r2SCAN run on perovskite strontium chromite finished: largest hopping integral in the frontier d bands = 0.239 eV, energy spread of the frontier d-orbital levels = 0.00 eV, bandwidth W of the frontier d states = 2.35 eV, dimensionality of the strong-hopping network = 3
r²SCAN+rVV10 run on La3ScAs4 in P-3m1, #164 finished: atomic volume = 27.1 Å^3/atom
r2SCAN run on Au2TaF3 in Cm, #8 (remark: the magnetic order is undecided) finished: magnetic moment per atom = 0.03 μ_B/atom
r²SCAN with spin-orbit coupling in second variation run on Fe2Al3Si in Fd-3m, #227 finished: orbital moment mL of the most magnetic atom calculated with r²SCAN = 0.022 Bohr magnetons
r2SCAN run on Sr4CoN3 in C2/m, #12 finished: crystal density = 4.24 g/cm^3, energy above the convex hull of competing phases = 34 meV per atom, cohesive energy of the solid = 3.94 eV atom⁻¹, density of states at the Fermi level = 0.15 per eV per atom
r²SCAN+U run on CuFeRh2O5 in P-6m2, #187 (remark: the magnetic order is undecided) finished: maximum atomic magnetic moment μ_max = 3.73 Bohr magnetons, μ_0M_s = 0.19 T
r2SCAN run on SrScO2 in P21/m, #11 finished: energy above the convex hull of competing phases = 43 meV per atom
r2SCAN run on Nb2CrC3 in I4/mmm, #139 finished: magnetic moment per atom = 0.39 μ_B/atom
PBEsol+DMFT at 600 K with a fixed double counting run on MnBe3 in Pmm2, #25 finished: relative DMFT spectral weight of the magnetic ions at the poorer gap edge (taken as 0 for no gap or a gap set by a wide band) = 0.00 %, average long-lived magnetic moment of the Mn atoms from DMFT = 1.13 Bohr magnetons
r²SCAN+rVV10 run on Cu3Ge2Sb5 in P3, #143 finished: crystal density = 6.65 g/cm^3, energy above the convex hull of competing phases = 53 meV per atom, cohesive energy of the solid = 3.40 eV atom⁻¹, density of states at the Fermi level = 0.18 per eV per atom
r²SCAN+rVV10 run on Al2TiTe5 in P21/m, #11 finished: crystal density = 4.87 g/cm^3, energy above the convex hull of competing phases = 39 meV per atom, cohesive energy of the solid = 3.72 eV atom⁻¹, density of states at the Fermi level = 0.22 per eV per atom
r²SCAN+U run on Ni3O4 in Imma, #74 finished: magnetic moment per atom = 0.00 μ_B/atom
r2SCAN run on FeAuSi2 in Cc, #9 finished: magnetic moment per atom = 0.00 μ_B/atom
r²SCAN+rVV10 run on RePdP2 in P21/c finished: magnetic moment per atom = 0.00 μ_B/atom
PBEsol+DMFT at 600 K run on HoCr2O5 in P21/c, #14, double counting: following, kelvin: 600 (remark: 4f levels left out) finished: magnetic-ion contribution to the states at the poorer edge of that gap = 66 %
r²SCAN+rVV10 run on Ag2TaSbO6 in Imma finished: magnetic moment per atom = 0.00 μ_B/atom
r2SCAN run on FeF4 (iron tetrafluoride) in I41/amd, #141 finished: crystal density = 3.17 g/cm^3, energy above the convex hull of competing phases = 106 meV per atom, cohesive energy of the solid = 3.72 eV atom⁻¹
r2SCAN run on YNbF6 in P42/mcm, #132 (remark: the magnetic order is undecided) finished: magnetic moment per atom = 0.00 μ_B/atom
r²SCAN+rVV10 run on La3MoS6 in Pnnm, #58 finished: enthalpy of formation = -2.07 eV atom⁻¹
r²SCAN+rVV10 run on Nb2Fe3Zn in P63/mmc finished: crystal density = 8.51 g/cm^3, energy above the convex hull of competing phases = 18 meV per atom, cohesive energy of the solid = 5.06 eV atom⁻¹, density of states at the Fermi level = 0.81 per eV per atom
r2SCAN run on Ta2Ru in I4/mmm, no spin finished: atomic volume = 16.5 Å^3/atom
r2SCAN run on ordered Sc0.5In0.5N in Pm, #6 finished: magnetic moment per atom = 0.00 μ_B/atom
r²SCAN+rVV10 run on CdTe (cadmium telluride) in Im-3, #204 finished: atomic volume = 95.7 Å^3/atom; vs experimental value: CdTe (F-43m): volume = 34.01 Å³/atom (diffraction)
r2SCAN run on Y6CrGe in Pmmn, #59 finished: enthalpy of formation = -0.22 eV atom⁻¹
G0W0 with the Bethe-Salpeter equation (from r²SCAN) run on CsScGeS4 in I222, #23 finished: calculated optical band gap (G0W0-BSE) = 3.56 eV, lowest direct exciton energy (G0W0+BSE) = 3.56 eV, calculated exciton binding energy included in the optical gap = 1.21 eV
r²SCAN+rVV10 run on TaCO4 in P42/mnm, #136 finished: enthalpy of formation = -2.27 eV atom⁻¹
r²SCAN+rVV10 run on AlSbSiO6 in Pna21 finished: crystal density = 4.87 g/cm^3, energy above the convex hull of competing phases = 182 meV per atom, cohesive energy of the solid = 5.59 eV atom⁻¹
r²SCAN+U run on AgTiO2 in Pmn21, #31 finished: crystal density = 6.13 g/cm^3, energy above the convex hull of competing phases = 43 meV per atom, density of states at the Fermi level = 0.17 per eV per atom
r²SCAN+rVV10 run on NiSn2Te3 in P-3m1 finished: maximum atomic magnetic moment μ_max = 1.05 Bohr magnetons, μ_0M_s = 0.00 T, abs((N_↑ − N_↓)/(N_↑ + N_↓)) at EF = 0.00 %, energy of the lowest non-ferromagnetic order relative to the ferromagnetic state = -55 meV per magnetic atom
r²SCAN+rVV10 run on MnZn2Ga2P4 in Pbcm, #57 finished: atomic volume = 19.0 Å^3/atom
r²SCAN+rVV10 run on FrNdMgPo3 in Cmcm, #63 (remark: 4f moments left out) finished: magnetic moment per atom = 0.00 μ_B/atom
HSE06 run on MgV2S3 in P63/mmc finished: calculated min. direct gap = 3.11 eV